Calculated properties

FePdPt2 intermetallic (space group Pmmm); MACE-MPA-0 (machine-learned potential); G_Hill 92.42 GPa; E_VRH 243.1 GPa; ν_VRH 0.315; polycrystalline P-wave velocity 4.718 km/s; transverse wave speed cT in a polycrystalline solid 2.450 km/s; Debye temperature from elastic constants 331.8 K
Cu6CSe (space group P-6m2), at 12 gigapascals; DFT (PBEsol); volume 11.4 Å3/atom
Ta5NbC6 (space group Pmmm), +1.5% biaxial strain in the (001) plane; CHGNet 0.3.0 (machine-learned potential); strain energy 3.980 meV atom⁻¹; mean in-plane stress σ∥ (positive = tensile) 3.822 GPa
Cs4PdNiAs4 (cesium palladium nickel arsenide) (space group C2/m); PET-OMat-S (machine-learned potential); ΔEf -0.45 eV per atom
CsAgF3 perovskite (space group I4/mcm); DFT (PBE); lattice parameter a 6.583 Å; c lattice constant 8.748 Å; mass per unit volume 5.218 g/cm^3; avg. NN distance rNN 2.331 Å; shortest center-to-vertex distance in the Ag coordination polyhedron 2.088 Å; longest Ag bond length in the first coordination shell 2.187 Å; vs experimental value: a = 6.489, c = 8.52 Å (tetragonal distorted perovskite)
Mn5B2Si (space group I4/mcm); DFT (r2SCAN); ΔEf -0.35 eV per atom
SnPtS4 (tin platinum sulfide), sheet, uniaxial Δa/a0 = +1%, with a the shortest lattice vector; DFT (r2SCAN); hole conductivity effective mass (directional harmonic mean) 0.487 m₀; strain energy 0.986 meV atom⁻¹; σ2D (uniaxial, tensile positive) 0.887 N/m
chromium thiophosphate (CrPS4) (space group C2/m), in the ferromagnetic phase; rev-vdW-DF2; max. atomic spin moment ms 2.773 μB; vs experimental value: CrPS4 (C2/m): ordered moment 2.8 μB (for Cr, give or take 0.1, at 3 K, by neutron diffraction, on a powder)
P6TeSe5 (space group P3m1); PBE+D3(BJ); ΔEf 0.07 eV per atom
TiSiC2 (space group Cm), -1.6% biaxial strain in the (001) plane; HSEsol; calculated Eg^dir 1.705 eV
ordered Mg0.5Zn0.5O (space group P3m1), (0001) in-plane biaxial strain of +2.4%; rigid-ion Morse (force field); volume 11.8 Å3/atom
Ga4AlNAs4 (space group I-4m2); GFN1-xTB (tight binding) (remark: without LO-TO splitting); highest-frequency Γ mode without LO–TO splitting 370 cm-1